r2SCAN run on α-lithium magnesium nitride in F-43m finished: Eg^dir (r2SCAN starting bands) = 3.14 eV [measured: LiMgN (alloy, Fm-3m): band gap = 3.2 eV (photoacoustic spectroscopy)]
r2SCAN run on anatase titanium dioxide in I4_1/amd finished: Eg^dir (r2SCAN starting bands) = 2.84 eV [measured: smallest direct gap = 3.98 eV (anatase, experiment quoted from earlier work)]
r2SCAN run on chalcopyrite CuAlSe2 in I-42d finished: Eg^dir (r2SCAN starting bands) = 1.47 eV [measured: band gap = 2.67 eV (chalcopyrite, 298 K)]
r2SCAN run on monoclinic GeWO4 in C2/c finished: Eg^dir (r2SCAN starting bands) = 3.04 eV
r2SCAN run on orthorhombic Cd3O2S in Cmc2_1 finished: Eg^dir (r2SCAN starting bands) = 0.69 eV
r2SCAN run on tetragonal CsPb2Br5 in I4/mcm finished: Eg^dir (r2SCAN starting bands) = 3.64 eV
r2SCAN run on monoclinic Cd2P3I in C2/c finished: Eg^dir (r2SCAN starting bands) = 1.89 eV [measured: Cd2P3I (Cc): band gap = 1.83 eV]
r2SCAN run on rhombohedral Ba2BiNbO6 in R-3 finished: Eg^dir (r2SCAN starting bands) = 2.42 eV [measured: Ba2BiNbO6 (double perovskite, R-3): smallest direct gap = 3.24 eV (film, UV-vis transmission and reflection)]
r2SCAN run on monoclinic silver diphosphide (AgP2) in P2_1/c finished: Eg^dir (r2SCAN starting bands) = 0.89 eV
r2SCAN run on monoclinic cadmium hydroxide finished: Eg^dir (r2SCAN starting bands) = 2.41 eV
r2SCAN run on monoclinic InTeBr in P2_1/c finished: Eg^dir (r2SCAN starting bands) = 2.11 eV
r2SCAN run on orthorhombic Li3IrH4 in Cmcm finished: Eg^dir (r2SCAN starting bands) = 0.40 eV
r2SCAN run on orthorhombic KLiTe in Pnma finished: Eg^dir (r2SCAN starting bands) = 3.43 eV
r2SCAN run on tetragonal mercurous bromide (HgBr) in I4/mmm finished: Eg^dir (r2SCAN starting bands) = 2.98 eV
r2SCAN run on K2Se3 in Immm finished: Eg^dir (r2SCAN starting bands) = 0.91 eV
r2SCAN run on 6H-Ba3SrTa2O9 finished: Eg^dir (r2SCAN starting bands) = 4.67 eV
r2SCAN run on tetragonal LiCa2C3H in P4/mbm finished: Eg^dir (r2SCAN starting bands) = 1.91 eV